First-principles data

* tetragonal CaPt2Al intermetallic [P4/mmm, tetragonal]: SevenNet-l3i5 (machine-learned potential) (remark: without LO-TO splitting) maximum zone-center phonon frequency (no LO-TO splitting) 285 cm^-1
* tetragonal ordered RhPdSb0.5As0.5 [P4mm, tetragonal], +2% uniaxial strain along [110]: MACE-MPA-0 (machine-learned potential) mean atomic volume 17.1 Å^3/atom
* monoclinic gadolinium cobalt carbide GdCoC2 [Cc, monoclinic]: rMS-RPBEl D(E) averaged from about 0.2 eV below to about 0.2 eV above EF 0.265 states/eV per atom, spin polarization ratio near the Fermi energy 22.21 %, maximum spin magnetic moment on a single atom 6.840 Bohr magnetons
* orthorhombic ordered Mg0.2Hg0.8S0.8Se0.2 [Imm2, orthorhombic]: r2SCAN (remark: doubtful: the gap is so narrow that the bands may be inverted) hole effective mass mh* harmonically averaged over directions 0.114 m₀
* triclinic C6H7FO3 [P1, triclinic], at 2 GPa: r2SCAN+D3(BJ) hole effective mass mh* harmonically averaged over directions 5.552 m₀
* RaBi2O6 [P-31m]: LAK theoretical band-gap energy 1.56 eV
* monoclinic barium copper silver oxide Ba2CuAg3O4 [C2/m, monoclinic]: CHGNet 0.3.0 (machine-learned potential) mean atomic volume 19.0 Å^3/atom
* TeO2 [Ima2]: PBEsol hole effective mass mh* harmonically averaged over directions 1.270 m₀
* Hf4NiAs [P4/mcc]: SevenNet-0 (machine-learned potential) ΔHf -0.62 eV/atom
* ZrNb2C2 [Immm]: PET-MAD-S 1.6 (machine-learned potential) ΔHf -0.77 eV/atom
* HfZrTi2O8 [Cm], -2.4% biaxial strain in the (001) plane, other dimensions held: PBEsol energy difference ΔE with respect to the unstrained lattice 18.23 meV/atom, mean biaxial stress (tension positive) -9.411 GPa, hole effective mass mh* harmonically averaged over directions 2.117 m₀
* monoclinic MnC2N2S2 [C2/m, monoclinic], spins parallel: rev-vdW-DF2 unit-cell edge length a 10.63 Å, lattice parameter b 3.869 Å, c-axis lattice parameter 6.059 Å, D_calc 2.327 g/cc, average nearest-neighbor distance ⟨dNN⟩ 1.430 Å [experimental value: MnC2N2S2 (C2/m): a = 10.837, b = 3.882, c = 6.218 Å (1.5 K, neutron powder diffraction, on the paper's own axes)]
* Ni7Hg [Fm-3m]: r2SCAN (remark: doubtful) shear modulus (VRH average) 80.36 GPa, VRH-averaged elastic modulus E 211.3 GPa, stiffness matrix element C11 254.8 GPa, stiffness matrix element C12 157.2 GPa, stiffness matrix element C44 112.3 GPa, VRH Poisson's ratio 0.314
* monoclinic Ca8Ni3Pb intermetallic [Pm, monoclinic]: r2SCAN average nearest-neighbor distance at the 2-coordinate Pb site 2.684 Å
* hexagonal barium tantalum arsenide BaTaAs2 [P63/mmc, hexagonal]: PBEsol ΔHf -0.66 eV/atom
* orthorhombic Pd5Al intermetallic [Cmmm, orthorhombic]: r2SCAN ΔHf -0.45 eV/atom